Simulation summary

At the PET-OMAD-S (machine-learned potential) level, InSnBr3 (space group R-3) shows a volume of 36.6 Å³/atom. According to DFT-HSE06, HgZnCd4Te6 (space group P1) has a volume of 34.2 Å³/atom. According to HISS, Ta2Rh2GaAl (space group Amm2) has a volume of 14.9 Å³/atom. According to DFT-PBEsol, Ag6GeSO8 (space group I41/amd) has a volume of 13.5 Å³/atom. As measured, Ag6GeSO8 (I41/amd) has a volume of 14.42 Å³/atom (diffraction).